First-principles data

orthorhombic germanium(II) sulfide [Pca2_1] / rev-vdW-DF2 / volume: 21.3 Å³ per atom [experimental value: GeS (Pnma): volume = 20.54 Å³/atom (diffraction)]
trigonal TlGeCl7 [P-3] / vdW-DF-cx / volume: 32.1 Å³ per atom